Q: What does r²SCAN give for Rh₃Zn₂Sb (P3̄m1, No. 164) (+3% uniaxial strain along [11-20])?
A: The volume is 14.7 Å³ per atom.

Q: What does r²SCAN give for Mg₂NiAu₄ (I4/mmm, No. 139)?
A: The density is 12.26 g/cm³, the mean distance to the nearest neighbour is 2.773 Å, the lattice constant a is 5.577 Å, the lattice constant c is 7.797 Å and the mean distance from the Ni site to its 12 nearest neighbours is 2.778 Å.

Task: estimate the r²SCAN result for AlB4N3P2 (R3m) (-2% biaxial strain in the (0001) plane).
Answer: volume 8.8 Å³ per atom

Q: What does PBEsol give for Ag₂In₃Sn (Fmm2, No. 42)?
A: The density of states within about 0.4 eV of the Fermi level is 0.355 states/eV per atom.

Q: What does MACE-MPA-0+D3(BJ) (machine-learned potential) give for AgInSnTeSe₃ (P1, No. 1)?
A: The bulk modulus is 32 GPa.

Q: What does HSE06 give for Ba₂MgCdGa₆ (C222, No. 21)?
A: The volume is 23.9 Å³ per atom.

Task: estimate the r²SCAN result for NbNiB (P6̄2m, No. 189).
Answer: volume 11.0 Å³ per atom
Measurements on NbNiB (Cmcm) find a volume of 11.41 Å³/atom (diffraction).

Q: What does r²SCAN give for Ti₂N₂O (Cmc2₁, No. 36)?
A: The density is 2.838 g/cm³, the mean distance to the nearest neighbour is 1.847 Å, the lattice constant a is 10.04 Å, the lattice constant b is 6.012 Å, the lattice constant c is 5.418 Å and the mean distance from Ti to its 4 nearest neighbours is 1.884 Å.

Task: estimate the PBEsol result for HfSb2 (I4/mmm).
Answer: resistivity from phonons at 300 K (in the basal plane) 13.49 μΩ cm, resistivity from phonons at 300 K (along c) 12.47 μΩ cm, electron-phonon coupling constant λ 0.463 and electrons' mean free path at 300 K 9.714 nm

Q: What does GAM give for NaGeCl₃ (R3c, No. 161) (+1.5% biaxial strain in the (0001) plane)?
A: The computed band gap is 3.77 eV.

Task: estimate the optB88-vdW result for LaW₂Al₄ (I4/mmm, No. 139).
Answer: volume 18.2 Å³ per atom

Q: What does r²SCAN give for Hg₃S₂Se (C2/c, No. 15) (remark: doubtful)?
A: The hole mass (harmonic mean over directions) is 0.823 m_e.

Task: estimate the LDA result for GaAlTe3 (Cc).
Answer: volume 30.3 Å³ per atom

Task: estimate the SevenNet-l3i5 (machine-learned potential) result for AgPbTeF (P4/nmm, No. 129).
Answer: volume 23.6 Å³ per atom

Q: What does PBEsol give for cubic Ba₂BiTaO₆ (Fm3̄m, No. 225)?
A: The formation energy is -2.59 eV per atom.

Task: estimate the DSH result for InGaAlAs₃ (C222₁, No. 20).
Answer: computed band gap 1.59 eV